Crystal & Space group & Case & measured & Method & Remark & Result \\
\hline
CrB-type HfPt & - & - & formation enthalpy -226 kJ/mol (experimental value quoted from Gachon et al.) & MS2 & - & formation energy per atom -1.11 eV per atom \\
Ba$_{5}$Ta$_{4}$O$_{15}$ & P-3m1 & - & - & RPBE & - & high-frequency dielectric constant 4.61 \\
rock-salt strontium telluride & - & - & a = 6.66 Å (cF8) & vdW-DF3-opt2 & - & length of lattice vector a 6.640 Å \\
YNiAl2 & Cmcm & - & - & HSE06+D3 & - & formation energy per atom -0.73 eV per atom \\
orthorhombic LaGaO3 & Pnma & on the r2SCAN structure & band gap 4.4 eV (orthorhombic perovskite) & G0W0@PBE & - & theoretical smallest direct gap 5.56 eV \\
D022 vanadium trialuminide & I4/mmm & - & a = 3.78, c = 8.33 Å (D0_22) & revPBE+D3 & - & length of lattice vector a 3.694 Å; c lattice constant 8.131 Å \\
orthorhombic calcium stannate & - & - & shear modulus 88 GPa (powder, ultrasonic interferometry) & MS2 & - & rigidity modulus μ of the isotropic aggregate 81.9 GPa; isotropic modulus of elasticity E 208 GPa; orientation-averaged Poisson's ratio 0.271; C11 278 GPa; C12 91.7 GPa; C13 110 GPa \\
Cu2NiSn & Fm-3m & - & a = 5.92 Å (Cu2AlMn type (L21)) & optB88-vdW & - & length of lattice vector a 6.077 Å \\
Nb$_{4}$AlC$_{3}$ & P6$_{3}$/mmc & - & - & PBE+D3 & - & volume per atom 12.7 Å^3/atom \\
alpha-bismuth triborate & C2 & - & - & vdW-DF2 & - & formation energy per atom -2.34 eV per atom \\
rhombohedral Bi & R-3m & - & a = 4.546 Å (rhombohedral) & r²SCAN+D4 & - & length of lattice vector a 4.521 Å; c lattice constant 12.180 Å \\
BaAg$_{2}$SnS$_{4}$ & I222 & - & a = 6.885, b = 7.122, c = 8.136 Å (single crystal, single-crystal X-ray diffraction, on the paper's own axes) & DFT-r2SCAN & - & length of lattice vector a 6.858 Å; c lattice constant 8.202 Å \\
higher manganese silicide Mn$_{15}$Si$_{26}$ & - & - & - & revPBE+D3 & - & net magnetic moment μ 0.00 μB per atom \\
orthorhombic palladium diselenide & - & structure from r2SCAN relaxation & band gap 0.5 eV (layered pentagonal, optical transmission and reflection) & r²SCAN0 & - & theoretical electronic band gap 1.79 eV \\
Hf2SnC MAX phase & P63/mmc & - & - & vdW-DF-cx & - & formation energy per atom -0.85 eV per atom \\
SrSn$_{2}$Se$_{4}$ & Fdd2 & - & - & LAK & it relaxed far from the starting structure & formation energy per atom -0.91 eV per atom \\
kotoite-type magnesium orthoborate & - & - & - & PBE0 & - & high-frequency dielectric constant 2.70 \\
CuSe$_{3}$Br & Pmna & - & - & revPBE+D3 & - & C33 77.0 GPa; C44 20.0 GPa; C66 15.7 GPa \\
rutile tin dioxide & P4$_{2}$/mnm & structure from r2SCAN relaxation & band gap 3.6 eV (bulk) & PBE0 & - & theoretical electronic band gap 3.55 eV \\
ZnSO4·7H2O & P212121 & - & - & LAK & - & theoretical electronic band gap 5.20 eV \\
forsterite (magnesium orthosilicate) & Pnma & structure from r2SCAN relaxation & band gap 8.8 eV (forsterite) & an optimally tuned hybrid & - & theoretical electronic band gap 8.65 eV \\
cubic rubidium borohydride & F-43m & - & RbBH4 (Fm-3m): formation enthalpy -246 kJ/mol (298 K) & rev-vdW-DF2 & - & formation energy per atom -0.41 eV per atom \\
rock-salt TiN & Fm-3m & - & - & revPBE+D3 & without LO-TO splitting & top zone-centre optical mode 556 cm-1 \\
Ba$_{2}$YInTe$_{5}$ & Cmc2$_{1}$ & based on the r²SCAN-rVV10 crystal structure & band gap 1.36 eV (powder, diffuse reflectance) & r²SCANh & - & theoretical electronic band gap 1.53 eV \\